First-principles data

Within r2SCAN+rVV10, LiBeN (R3m) is found to have a calculated energy band gap of 3.2 eV.
Within DFT-HSE06, TiS3 (P2_1/m) is found to have a calculated energy band gap of 1.1 eV. When it is measured, the band gap is 1.07 eV (optical absorption).